Computed values

formula, symmetry, case, method, remark, result, lab value
NbS8W3, Pmm2, -, PBE+D3(BJ), doubtful, DOS near EF (about ±0.4 eV) 0.230 states/eV per atom, -
B2InN3, R32, -, r²SCAN+D3(BJ), -, ρ 3.528 g cm⁻³; avg. NN distance rNN 1.564 Å; lattice parameter along the a axis 4.425 Å; c-axis length 29.72 Å; ⟨d⟩ from the In site to its 3 NNs 2.145 Å, -
AsLaRh, I41md, +3% uniaxial strain along [110], SCAN, -, DOS near EF (about ±0.2 eV) 0.538 states/eV per atom, -
B3In4P7, Cm, -, PET-OMat-S+D3(BJ) (machine-learned potential), -, lowest ω_opt(Γ) (< 0 if imaginary) 39.96 1/cm, -
HfN3TiZr, I4mm, -, DFT (PBEsol), -, DOS near EF (about ±0.2 eV) 0.344 states/eV per atom; direction-averaged Drude plasma frequency 6.986 eV; unscreened plasma energy in the basal plane 7.970 eV; Drude ħω_p (c-axis component) 4.402 eV; ⟨ρλ⟩ (orientational average) 8.046 10⁻¹⁶ Ω m²; ρ0λ within the basal plane 6.413 10⁻¹⁶ Ω m², -
tetramanganese nitride, P-43m, -, DFT (PBEsol), doubtful, formation energy 0.1 eV/atom, Mn4N (Pm-3m): formation enthalpy = -126.8 kJ/mol (298 K)
CdPbSSe, R3m, at 1 GPa, revPBE+D3(BJ), -, harmonic average of the effective mass of holes over crystal directions 0.442 m_e, -
AlAsGaN, P3m1, +1.5% uniaxial strain along [1-100], DFT (PBEsol), -, average lateral strain -0.452 %, -
As2CdGeRb, P-1, -2.4% uniaxial strain along [100], DFT (PBE), doubtful, harmonic average of the effective mass of holes over crystal directions 0.804 m_e, -
AlEuGa3, I4mm, -, DFT (PBE), -, maximum site-projected spin moment 6.553 μ_B, -
GaN3Sc2, Immm, +2.4% uniaxial strain along [100], DFT (PBEsol), -, longest center-to-vertex distance in the Ga coordination polyhedron 2.214 Å; average lateral strain -0.500 %, -
Mo3ReS8, Imm2, -, DFT (r2SCAN), -, computed bandgap 0.0 eV, -
copper(I) bromide, P4/nmm, on the lattice of CuI, DFT-LDA, -, lowest ω_opt(Γ) (< 0 if imaginary) -42.08 1/cm, -
Ca2GdIn2P4, Pnnm, -, PBE+U, -, maximum site-projected spin moment 6.940 μ_B, -
Al2BaO6Sn, R3, on the lattice of PbAl2SnO6, PBE0@PBE, -, computed minimum direct band gap 4.069 eV, -
ordered AlP0.5As0.5, R3m, -, GFN1-xTB (tight binding), without LO-TO splitting, maximum zone-center phonon frequency (no LO-TO splitting) 393 1/cm, -
Cs2PtC2, P-3m1, -, GLLB-SC, -, CBM effective mass 0.41 m_e, -
BaO6PbTi2, I4mm, -1% biaxial strain in the (110) plane, DFT (PBEsol), doubtful: it relaxed to a cell whose proportions differ from the given one's by over 8%, cell volume per atom 13 Å³ per atom, -
CoCuAl6, P-6m2, -, DFT-LDA, -, ρ 4.204 g cm⁻³; avg. NN distance rNN 2.411 Å; lattice parameter along the a axis 4.177 Å; c-axis length 7.433 Å; ⟨d⟩ from the Co site to its 11 NNs 2.575 Å, -
GaIn3Se2Te2, F222, +2% uniaxial strain along [001], hybrid DFT (HSE06), -, computed minimum direct band gap 0.427 eV, -
ClCsINa, R3m, -, DFT-LDA, -, formation energy -1.8 eV/atom, -
CaAl2TiO6, R32, -, MACE-MPA-0 (machine-learned potential), -, formation energy -3.0 eV/atom, -
AgCl6InRb2 double perovskite, Fm-3m, -0.5% biaxial strain in the (001) plane, DFT (r2SCAN), -, E_strain 0.335 meV per atom; average in-plane stress (σxx + σyy)/2 (tensile > 0) -0.297 GPa, -
nickel oxide, Fm-3m, -1.2% biaxial strain in the (001) plane, PBE+U, not the ground state; doubtful, maximum site-projected spin moment 1.809 μ_B, "NiO (Fm-3m): ordered moment = 1.94 μB (for Ni, at 2 K, by neutron diffraction, on a powder)"
brucite-type CdH2O2, -, -, MACE-MPA-0+D3(BJ) (machine-learned potential), without LO-TO splitting, maximum zone-center phonon frequency (no LO-TO splitting) 3712 1/cm, "highest zone-centre phonon = 3607 cm⁻¹ (powder, infrared absorption)"
CuAu-ordered Al0.5Ga0.5N, P-4m2, -2% biaxial strain in the (001) plane, DFT (PBEsol), -, strain along the (001) plane normal 2.148 %, -
Li2Sn2C3, R3m, +1.6% biaxial strain in the (0001) plane, DFT (PBEsol), -, lattice parameter along the a axis 3.549 Å; c-axis length 27.35 Å; ρ 4.799 g cm⁻³; avg. NN distance rNN 2.165 Å; shortest Li nearest-neighbour distance 2.139 Å; longest center-to-vertex distance in the Li coordination polyhedron 2.470 Å, -
Ca2O6PbZr, P4/mmm, -, DFT (PBEsol), -, computed bandgap 1.9 eV, -
In2Ga3AlSb6, Cm, +1.2% shear strain between [010] and [100], DFT (PBE), -, E_strain 0.327 meV per atom; shear stress 0.281 GPa, -
YLuAl2O6, R3, -, DFT (PBE), -, computed bandgap 5.3 eV, -
O4VW, Immm, -, rSCAN, -, DOS near EF (about ±0.4 eV) 0.368 states/eV per atom; spin polarization near EF 2.20 %; maximum site-projected spin moment 1.513 μ_B, -
wurtzite gallium arsenide, -, -, DFT (PBEsol), -, computed minimum direct band gap 0.422 eV, GaAs (F-43m): band gap = 1.4 eV (300 K)